Crystal & Space group & System & measured & Functional & V/N [Å³ per atom] \\
\hline
BeGe₂MgP₄ & #82 & -1.2% biaxial strain in the (001) plane & - & CHGNet 0.3.0+D3(BJ) (machine-learned potential) & 19.2 \\
Au₃Pd & #69 & - & - & r²SCAN & 16.8 \\
cubic BP & - & +1% uniaxial strain along [110] & unstrained BP (F-43m): volume 11.68 Å³/atom (diffraction) & GFN1-xTB (tight binding) & 12.0 \\
CaCd₃O₄ & #221 & - & - & MACE-MPA-0 (machine-learned potential) & 13.7 \\
AgTiZr & #107 & +2% uniaxial strain along [100] & - & TM & 19.0 \\
Hg₂S₅SeZn₄ & #160 & - & - & Stillinger-Weber (force field) & 22.0 \\
ZrS3 & P21/m & -2.4% biaxial strain in the (001) plane & - & rev-vdW-DF2 & 20.1 \\
AlIn₂Sc₃ & #123 & - & - & HSE & 21.3 \\
Li2O & P42/mnm & -1.2% biaxial strain in the (110) plane & unstrained Li2O (Fm-3m): volume 8.23 Å³/atom (diffraction) & rigid-ion Morse (force field) & 9.8 \\
ordered CdS₀.₂₅Se₀.₇₅ & #160 & +2% biaxial strain in the (0001) plane & - & HSE & 28.7 \\
S₃Se₃Sn₂Ti & #156 & - & - & rVV10 & 24.0 \\
Rb2AuLiSe2 & C2/m & - & - & WC & 34.4 \\
ordered In₀.₅AlGa₀.₅NSb & #6 & - & - & r²SCAN & 19.7 \\
Ba₂H₈PdPt & #12 & - & - & GGA-PBEsol & 13.6 \\
Ta₃Ti & #123 & - & - & DFT-LDA & 16.7 \\
Mo₅Ta₃ & #229 & - & - & DFT-LDA & 15.7 \\